We ran DFT (PBEsol) on tetragonal Nb1 O6 Ru1 Sr2 [I4/m, No. 87] (ε_biax = -1% in the (001) plane) and found that its volume is 12.2 Å³ per atom.
When orthorhombic Ge5 Si3 Sn2 [Imm2, No. 44] is calculated with DFT-LDA, the volume is 23.0 Å³ per atom.
When ZrNb3N4 [R-3m] is calculated with PET-MAD-S 1.6 (machine-learned potential), the volume is 11.1 Å³ per atom.
We ran DFT (PBE) on B3 AlP (ε_biax = -2% in the (001) plane) and found that its volume is 20.7 Å³ per atom.
When ScAlO3 perovskite (ε_biax = +0.75% in the (010) plane) is calculated with PET-OMat-S (machine-learned potential), the volume is 9.6 Å³ per atom. Measurements on unstrained ScAlO3 (Pnma) find a volume of 9.30 Å³/atom (diffraction).
We ran SevenNet-l3i5 (machine-learned potential) on orthorhombic Mo1 W5 [Cmmm, No. 65] and found that its volume is 16.2 Å³ per atom.
When AlBAs2 [P-6m2] is calculated with PBE+D3(BJ), the volume is 22.4 Å³ per atom.
When delta-HfN (ε_biax = -3% in the (001) plane) is calculated with r2SCAN meta-GGA, the volume is 10.9 Å³ per atom. In experiments on unstrained HfN (Fm-3m), the volume is 11.53 Å³/atom (diffraction).
When monoclinic Ge1 Ni1 Pt1 Si1 [Pm, No. 6] is calculated with DFT (PBEsol), the volume is 14.0 Å³ per atom.
When diamond-cubic Ge [Fd-3m] is calculated with r2SCAN meta-GGA, the volume is 22.9 Å³ per atom. Experiment gives it a volume of 22.64 Å³/atom (298 K, diffraction).
We ran DFT (PBEsol) on trigonal Al1 Ga2 In1 O6 [P-3m1, No. 164] (ε_biax = -1% in the (0001) plane) and found that its volume is 10.6 Å³ per atom.
When ZrMoN2 [P-6m2] is calculated with PET-OMAD-S (machine-learned potential), the volume is 10.8 Å³ per atom.
When fluorite-type AuGa2 is calculated with DFT-LDA, the volume is 18.3 Å³ per atom. As measured, it has a volume of 18.57 Å³/atom (diffraction).
We ran DFT (PBEsol) on orthorhombic Fe1 Ni4 Pd2 Pt1 [Pmm2, No. 25] (ε_biax = -0.5% in the (010) plane) and found that its volume is 12.2 Å³ per atom.
When orthorhombic N2 O1 Si2 [Cmc2_1, No. 36] (ε_biax = +2.4% in the (010) plane) is calculated with MACE-MPA-0 (machine-learned potential), the volume is 12.6 Å³ per atom. When unstrained N2 O1 Si2 (Cmc21) is measured, the volume is 11.76 Å³/atom (diffraction).
We ran PBE+D3(BJ) on monoclinic Bi1 Cd1 Cl1 O2 [P2_1/m, No. 11] (-1% strain applied along the [001] axis) and found that its volume is 19.1 Å³ per atom. When unstrained Bi1 Cd1 Cl1 O2 (P21/m) is measured, the volume is 18.65 Å³/atom (293 K, diffraction).
We ran DFT (PBEsol) on tetragonal Ba2 O6 Pb1 Sn1 [P4/mmm, No. 123] (at 12 GPa) and found that its volume is 13.8 Å³ per atom.
When tetragonal Al3 Mo1 [I4/mmm, No. 139] is calculated with r2SCAN meta-GGA, the volume is 14.9 Å³ per atom. In the lab, Al3 Mo1 (Cm) shows a volume of 15.11 Å³/atom (diffraction).
When tetragonal Al4 As2 P1 Sb1 [I-4, No. 82] is calculated with r2SCAN meta-GGA, the volume is 23.7 Å³ per atom.
We ran MACE-MPA-0 (machine-learned potential) on tetragonal As2 Ni2 Sr1 [I4/mmm, No. 139] and found that its volume is 17.9 Å³ per atom.
We ran DFT (PBEsol) on orthorhombic As3 Co2 Ni2 Sb1 [Pmm2, No. 25] (at 20 GPa) and found that its volume is 13.0 Å³ per atom.
We ran DFT (PBEsol) on orthorhombic Nb1 Sb1 Te4 [Imma, No. 74] and found that its volume is 30.8 Å³ per atom.
When tetragonal Al2 As1 P1 [P-4m2, No. 115] (ordered P-4m2 structure with 22% unlike-atom pairs) is calculated with PET-OMAD-S (machine-learned potential), the volume is 21.6 Å³ per atom.
We ran rev-vdW-DF2 on rhombohedral Bi1 Mn1 O3 [R3c, No. 161] and found that its volume is 12.2 Å³ per atom.